First-principles data

compound	space group	case	measured	functional	remark	ionization energy [eV]
rhombohedral Ca2NCl(11-20)	#166	film thickness 5.4 Å	-	GGA-PBEsol	-	2.8
InBP2	P3m1	(11-20) surface, 3.7 Å film	-	PBE+D3(BJ)	-	5.3
lonsdaleite (C)	#194	(0001) face, 12.5 Å slab, dangling bonds saturated with H	-	r²SCAN	-	3.2
alpha-CsReO4(001)	#141	film thickness 7.3 Å	-	r²SCAN	-	7.6
cubic SnS2(001)	#227	film thickness 10.6 Å	SnS2 (2H polytype, hexagonal layered, P-3m1): ionisation energy = 6.44 eV (single crystal, (001) face, 300 K, XPS valence band and secondary electron cut-off)	PBE0@PBE	-	7.0
rock salt BaSe(001)	-	film thickness 16.7 Å	BaSe (cubic, Fm-3m): ionisation energy = 4.7 eV (298 K, photoelectric threshold)	r²SCAN+D3(BJ)	-	4.4
HfPt2SSe5	Cm	sheet, 1 layer	-	vdW-DF-C09	doubtful	5.6
orthorhombic TiVO4(010)	#65	film thickness 6.4 Å	-	r²SCAN	-	5.4
HfZrO4	P21	(100) surface, 15.1 Å film	-	GGA-PBEsol	-	7.1
tetragonal PbSn3O4	#99	two-dimensional (2D) nanosheet, 1L	-	PBE+D3(BJ)	doubtful	4.7
monoclinic Ge2BiSbTe5(010)	#8	film thickness 6.1 Å	-	GGA-PBEsol	-	4.5
In2O2ClBr	Pmm2	sheet, 2 layers	-	PBE+D3(BJ)	doubtful	7.5
zinc-blende InP	F-43m	(110) surface, 12.5 Å film	ionisation energy = 5.69 eV ((110) face, photothreshold)	GGA-PBEsol	-	5.2
monoclinic ordered Sn0.5Ge0.5O2(001)	#14	film thickness 9.8 Å	-	PBE+D3(BJ)	-	7.5
ZrSSe	-	two-dimensional (2D) nanosheet	-	r²SCAN	-	6.2
Ga3PAs2	Imm2	(100) surface, 7.9 Å film	-	r²SCAN	-	5.3